Simulation summary

crystal & space group & case & measured & theory & remark & result \\
\hline
Ca₅As₃H & P6₃/mcm, no. 193 & (0001)-plane biaxial strain: +1% & - & DFT-PBEsol & - & mh* (harmonic average over directions) 0.182 m₀; E_strain 1.875 meV/atom; average in-plane stress (σxx + σyy)/2 (tensile > 0) 1.407 GPa \\
InBN₂ & R3m, no. 160 & - & - & DFT-PBEsol & - & lowest optical phonon frequency at Γ (imaginary shown as negative) 160.2 cm^-1 \\
anatase titanium(IV) oxide & I4₁/amd, no. 141 & (110)-plane biaxial strain: -1% & unstrained TiO2 (anatase, I41/amd): band gap = 3.2 eV & GW (G0W0@PBE) & - & computed band gap Eg 3.54 eV \\
CdAlTlTe₄ (cadmium aluminum thallium telluride) & I4̄, no. 82 & - & - & LAK & - & electron effective mass m* 0.36 m₀ \\
spinel copper cobalt sulfide & - & (001) biaxial strain, ε∥ = +1.6%, ε⊥ = 0 & - & PET-OMat-S (machine-learned potential) & - & E_strain 5.263 meV/atom; average in-plane stress (σxx + σyy)/2 (tensile > 0) 3.345 GPa \\
Mo₄Cr₄CN₇ & P3m1, no. 156 & (0001) biaxial strain, ε∥ = +2%, ε⊥ = 0 & - & DFT (r2SCAN) & doubtful & near-Fermi-level density of states (DOS, window half-width ≈ 0.4 eV) 0.606 states/eV per atom \\
GeSn4S5 & I4/mmm & - & - & SevenNet-l3i5 (machine-learned potential) & - & lowest optical phonon frequency at Γ (imaginary shown as negative) -115.2 cm^-1 \\
NbSnS2Se2 & - & sheet & - & WC & - & near-Fermi-level density of states (DOS, window half-width ≈ 0.2 eV) 0.410 states/eV per atom \\
indium mononitride & - & - & volume = 15.39 Å³/atom (diffraction) & WC & - & cell volume per atom 15.5 A^3/atom \\
W₂Nb₂SeTe₇ & Pm, no. 6 & - & - & DFT (LDA) & doubtful: it includes the strain energy of another functional's geometry & ΔHf -0.34 eV atom⁻¹ \\
wurtzite indium monophosphide & - & - & InP (F-43m): volume = 25.03 Å³/atom (diffraction) & SCAN & - & cell volume per atom 25.5 A^3/atom \\
MgZn₃O₄ (magnesium zinc oxide) & P3m1, no. 156 & (0001)-plane biaxial strain: -1.2% & - & PET-OMat-S+D3(BJ) (machine-learned potential) & - & cell volume per atom 11.9 A^3/atom \\
PbSb2O6-type strontium metaantimonate & P3̄1m, no. 162 & - & volume = 14.35 Å³/atom (294 K, diffraction) & DFT-PBE & - & cell volume per atom 15.6 A^3/atom \\
MgCu2 & Fd-3m & - & a = 7.04 Å (Cu2Mg type (C15)), density = 5.76 g/cm³ (single crystal, 298 K) & DFT-PBEsol & - & a-axis length 6.942 Å; calculated density 6.013 g/cc; average distance from each atom to its closest neighbor 2.595 Å; minimum distance from Cu to its nearest neighbors 2.454 Å; longest Cu–neighbour distance in the first coordination sphere 2.454 Å \\
Sb₂AsPO₁₀ & C2, no. 5 & -0.75% uniaxial strain parallel to [001] & - & HSE06@PBE & - & computed lowest direct bandgap 3.903 eV \\
Ga4PN3 & P-43m & - & - & DFT (LDA) & - & Vickers hardness predicted by an empirical model 12.85 GPa; polycrystalline longitudinal sound velocity 6.931 km s⁻¹; speed of sound (shear waves, polycrystal) 3.886 km s⁻¹; θD^el 548.1 K \\
MgCuO₂ (magnesium copper oxide) & P4mm, no. 99 & using the MgSnO₂ cell parameters & - & revPBE+D3(BJ) & doubtful & near-Fermi-level density of states (DOS, window half-width ≈ 0.2 eV) 0.196 states/eV per atom \\
SrAg₂Si₂ (strontium silver silicide) & I4/mmm, no. 139 & (001)-plane biaxial strain: -1% & - & DFT-PBEsol & - & near-Fermi-level density of states (DOS, window half-width ≈ 0.2 eV) 0.278 states/eV per atom; E_strain 1.484 meV/atom; average in-plane stress (σxx + σyy)/2 (tensile > 0) -1.264 GPa \\
In₃GaSe₃S & P3m1, no. 156 & (0001)-plane biaxial strain: +0.75% & - & PBE+D3(BJ) & - & strain perpendicular to the (0001) plane -0.483 % \\
TlPbI3 & Pm-3m & at 4 GPa & TlPbI3 (perovskite-like) at ambient pressure: density = 6.6 g/cm³ & DFT-PBE & - & a-axis length 5.982 Å; calculated density 6.147 g/cc; average distance from each atom to its closest neighbor 3.239 Å; minimum distance from I to its nearest neighbors 2.991 Å; longest I–neighbour distance in the first coordination sphere 2.991 Å; volume change -15.90 % \\
Cu & Fm-3m & - & bulk modulus = 140 GPa (fcc) & DFT (r2SCAN) & - & K0 164 GPa \\
GeSn₂N₄ & P2₁/m, no. 11 & - & - & DFT (LDA) & - & calculated density 5.895 g/cc; average distance from each atom to its closest neighbor 1.909 Å; a-axis length 8.440 Å; b lattice parameter 3.279 Å; unit cell dimension c 8.524 Å; conventional-cell β 119.0 deg \\
Ga₃AlN₄ (gallium aluminum nitride) & R3̄m, no. 166 & (0001)-plane biaxial strain: +1.5% & - & DFT-PBE & - & cell volume per atom 9.7 A^3/atom \\
TaSbO₅ & Pmc2₁, no. 26 & - & - & DFT-PBE & doubtful: the gap is so narrow that the bands may be inverted & mh* (harmonic average over directions) 2.203 m₀ \\